Calculated properties

Ba2OsBiO6 in R-3 (-1.5% uniaxial strain along [1-100]) was studied in MACE-MPA-0 (machine-learned potential) (remark: not the ground state; doubtful: the cells may differ in a second way, such as a distortion that only some of them made, so their differences needn't come from the stated change; without LO-TO splitting), where its highest-frequency Γ mode without LO–TO splitting equals 664 1/cm.

HfPd2Sn in Fm-3m (constrained to the LiPd2Sn lattice) was studied in r2SCAN (remark: without LO-TO splitting), where its highest-frequency Γ mode without LO–TO splitting equals 190 1/cm.

RbSrTlCl6 in P312 was studied in MACE-MPA-0 (machine-learned potential) (remark: without LO-TO splitting), where its highest-frequency Γ mode without LO–TO splitting equals 232 1/cm.

Tl2CdZnF6 in P4/mmm (at 4 GPa) was studied in r2SCAN (remark: without LO-TO splitting), where its highest-frequency Γ mode without LO–TO splitting equals 547 1/cm.

AuInPd2 in P4/mmm was studied in r2SCAN (remark: without LO-TO splitting), where its highest-frequency Γ mode without LO–TO splitting equals 167 1/cm.

HgZn4S2Se3 in R3m was studied in HISS (remark: without LO-TO splitting), where its highest-frequency Γ mode without LO–TO splitting equals 340 1/cm.

CuScS2 in I-42d was studied in PBEsol (remark: without LO-TO splitting), where its highest-frequency Γ mode without LO–TO splitting equals 366 1/cm.

Rh2PdSn in I4/mmm was studied in PET-MAD-S 1.6 (machine-learned potential) (remark: without LO-TO splitting), where its highest-frequency Γ mode without LO–TO splitting equals 223 1/cm.

BaPbCdO2Br2 in Cm was studied in PBEsol (remark: without LO-TO splitting), where its highest-frequency Γ mode without LO–TO splitting equals 506 1/cm.

Within r2SCAN, Mn4Pt3Ni in P4/mmm (remark: without LO-TO splitting) is found to have a highest-frequency Γ mode without LO–TO splitting of 266 1/cm.

AgScSe2 in R-3m was studied in MACE-MPA-0 (machine-learned potential) (remark: without LO-TO splitting), where its highest-frequency Γ mode without LO–TO splitting equals 227 1/cm.

Within HSE06+D3, S in Cmcm (at 2 GPa) (remark: without LO-TO splitting) is found to have a highest-frequency Γ mode without LO–TO splitting of 777 1/cm. When S (Fddd) at ambient pressure is measured, the highest zone-centre phonon is 476.8 cm⁻¹ (vibrational spectroscopy below 20 K).

Ti3Mo2Si2C7 in R3m (-0.75% biaxial strain in the (0001) plane) was studied in r2SCAN (remark: without LO-TO splitting), where its highest-frequency Γ mode without LO–TO splitting equals 816 1/cm.

Within PBEsol, IrSn2 in Fm-3m (remark: without LO-TO splitting) is found to have a highest-frequency Γ mode without LO–TO splitting of 152 1/cm.

Nb4Co in I4/m (constrained to the Nb4Rh lattice) was studied in HSE06 (remark: without LO-TO splitting), where its highest-frequency Γ mode without LO–TO splitting equals 245 1/cm.

Within HSE12s, Co2MnAl in P4/mmm (remark: doubtful; without LO-TO splitting) is found to have a highest-frequency Γ mode without LO–TO splitting of 266 1/cm.

LiLa2NbO6 in P21/c (+4.5% [001]/[010] shear strain) was studied in HSE06 (remark: without LO-TO splitting), where its highest-frequency Γ mode without LO–TO splitting equals 734 1/cm.

Within PBEsol, RbCeS2 in R-3m (remark: without LO-TO splitting) is found to have a highest-frequency Γ mode without LO–TO splitting of 243 1/cm.

Within r2SCAN, alpha-CdSO4 (at 2 GPa) (remark: without LO-TO splitting) is found to have a highest-frequency Γ mode without LO–TO splitting of 1120 1/cm.

LuBiO4 in P2/c was studied in HSE06 (remark: doubtful; without LO-TO splitting), where its highest-frequency Γ mode without LO–TO splitting equals 679 1/cm.

Within BLYP, AlP in P42/mnm (remark: without LO-TO splitting) is found to have a highest-frequency Γ mode without LO–TO splitting of 438 1/cm.

Within PBEsol, La3GaC in Pm-3m (constrained to the Gd3GaC lattice) (remark: without LO-TO splitting) is found to have a highest-frequency Γ mode without LO–TO splitting of 221 1/cm.

Within r2SCAN, Zn2ZrO4 in Imma (remark: without LO-TO splitting) is found to have a highest-frequency Γ mode without LO–TO splitting of 668 1/cm.

Within r2SCAN, RbGaH4 in F-43m (remark: without LO-TO splitting) is found to have a highest-frequency Γ mode without LO–TO splitting of 1868 1/cm.

Within PET-OMAD-S (machine-learned potential), Cd4LaY in F-43m (constrained to the Mg4LaY lattice) (remark: without LO-TO splitting) is found to have a highest-frequency Γ mode without LO–TO splitting of 147 1/cm.

Hf2Al in I4/mcm was studied in PET-OMat-S (machine-learned potential) (remark: without LO-TO splitting), where its highest-frequency Γ mode without LO–TO splitting equals 406 1/cm.

Within HISS, SrAg2PbS4 in I-42m (under uniaxial strain of +1.5% in the [100] direction) (remark: doubtful: the cells may differ in a second way, such as a distortion that only some of them made, so their differences needn't come from the stated change; without LO-TO splitting) is found to have a highest-frequency Γ mode without LO–TO splitting of 306 1/cm.

Within PBEsol, CdAs2O6 in P-31m (remark: without LO-TO splitting) is found to have a highest-frequency Γ mode without LO–TO splitting of 723 1/cm.

Zr2AgAl3 in R-3m was studied in HSE06 (remark: without LO-TO splitting), where its highest-frequency Γ mode without LO–TO splitting equals 455 1/cm.

Fr2KInH2F4 in I4/mmm was studied in PET-MAD-S 1.6 (machine-learned potential) (remark: without LO-TO splitting), where its highest-frequency Γ mode without LO–TO splitting equals 1605 1/cm.

Within SevenNet-l3i5 (machine-learned potential), Ag2ZnSiTe4 in I-42m (remark: without LO-TO splitting) is found to have a highest-frequency Γ mode without LO–TO splitting of 318 1/cm.

Within HSE06, CaPdAu6 in I4/mmm (remark: without LO-TO splitting) is found to have a highest-frequency Γ mode without LO–TO splitting of 236 1/cm.